DFT results

Sn2Sb2Se5 (Cm) was studied in PBE, where its V/N equals 29 Å^3/atom.

Within PET-OMAD-S (machine-learned potential), elpasolite Cs2NaScBr6 (Fm-3m) is found to have a V/N of 33 Å^3/atom.

YHF (F-43m) (under 12 GPa pressure) was studied in PBE, where its V/N equals 12 Å^3/atom.

Within PBE, ZnCd3O4 (P-43m) ((001) in-plane biaxial strain of -1%) is found to have a V/N of 16 Å^3/atom.

Within PBEsol, SbVSe2Te2 (P2/m) ((100) in-plane biaxial strain of +1%) is found to have a V/N of 26 Å^3/atom.

Ag5AsBr2 (R-3m) (at 1.5 GPa) was studied in PBEsol, where its V/N equals 22 Å^3/atom.

Na5Cl3Br2 (Immm) was studied in PET-OMat-S (machine-learned potential), where its V/N equals 25 Å^3/atom.

Ga2AlP3 (P3m1) ((11-20) in-plane biaxial strain of -1%) was studied in GFN1-xTB (tight binding), where its V/N equals 22 Å^3/atom.

Within optB88-vdW, ZrSn3S8 (C2/m) is found to have a V/N of 23 Å^3/atom.

Within PBEsol, NaAgCr2F8 (Immm) is found to have a V/N of 14 Å^3/atom.

In2SbBi (P4mm) ((110) in-plane biaxial strain of -1.2%) was studied in LDA, where its V/N equals 28 Å^3/atom.

ReTe2 (Pa-3) was studied in LDA, where its V/N equals 22 Å^3/atom.

Nb2AsP (Imm2) ((001) in-plane biaxial strain of +2%) was studied in RPBE, where its V/N equals 18 Å^3/atom.

Sb2S3 (R-3m) was studied in PBE+D3(BJ), where its V/N equals 24 Å^3/atom. In experiments on Sb2S3 (Pnma), the volume is 24.33 Å³/atom (225 K, diffraction).

olivine Mg2SiO4 was studied in SevenNet-0 (machine-learned potential), where its V/N equals 11 Å^3/atom. As measured, it has a volume of 10.34 Å³/atom (diffraction).

RbCl (Pm-3m) (-2.4% biaxial strain in the (110) plane) was studied in MACE-MPA-0 (machine-learned potential), where its V/N equals 31 Å^3/atom. When unstrained RbCl (Fm-3m) is measured, the volume is 35.63 Å³/atom (diffraction).

TaSi5C6 (P3m1) (-2.4% biaxial strain in the (11-20) plane) was studied in GFN1-xTB (tight binding), where its V/N equals 11 Å^3/atom.

Within PW91, CdZn3O4 (Amm2) is found to have a V/N of 14 Å^3/atom.

alpha′-CoFe ((001) in-plane biaxial strain of -2%) was studied in PBE, where its V/N equals 11 Å^3/atom. Measurements on unstrained CoFe (Pm-3m) find a volume of 11.66 Å³/atom (diffraction).

Within GFN1-xTB (tight binding), Si3C2 (Imm2) (under 5 GPa pressure) is found to have a V/N of 13 Å^3/atom.

Within PBEsol, SbSe3 (P4/mmm) is found to have a V/N of 24 Å^3/atom.

Rh3Pb2S2 (R-3m) (+1% biaxial strain in the (0001) plane) was studied in MACE-MPA-0 (machine-learned potential), where its V/N equals 20 Å^3/atom.

Within PBEsol, spinel CaCr2O4 (ferromagnetic configuration) is found to have a V/N of 12 Å^3/atom. In experiments on CaCr2O4 (Pmmn), the volume is 11.79 Å³/atom (diffraction).

Pb2Zn2SeSTe2 (P3m1) was studied in PBEsol, where its V/N equals 32 Å^3/atom.

Within SevenNet-0 (machine-learned potential), LaTaO4 (P-4m2) is found to have a V/N of 12 Å^3/atom. In the lab, LaTaO4 (Cmc21) shows a volume of 13.63 Å³/atom (diffraction).

TiMoN2 (P-6m2) (-2.4% axial strain in the [1-100] direction) was studied in PET-OMat-S (machine-learned potential), where its V/N equals 10 Å^3/atom.

In3Ga2Sb5 (Cm) was studied in PBEsol, where its V/N equals 32 Å^3/atom.

Within r2SCAN, YAgSTe (Pmm2) ((001) in-plane biaxial strain of +2%) is found to have a V/N of 26 Å^3/atom.

Zn3SSeTe (P3m1) ((11-20) in-plane biaxial strain of +3%) was studied in SevenNet-l3i5 (machine-learned potential), where its V/N equals 25 Å^3/atom.

Within WC, Ga4P3Sb (Amm2) is found to have a V/N of 23 Å^3/atom.

Within PET-OMat-S (machine-learned potential), Ge3Si5 (Cm) (-0.75% uniaxial strain along [100]) is found to have a V/N of 21 Å^3/atom.

Within AM05, Mn (Fm-3m) (under 4 GPa pressure) (remark: doubtful) is found to have a V/N of 10 Å^3/atom. Experiment gives Mn (I-43m) at ambient pressure a volume of 12.21 Å³/atom (298 K, diffraction).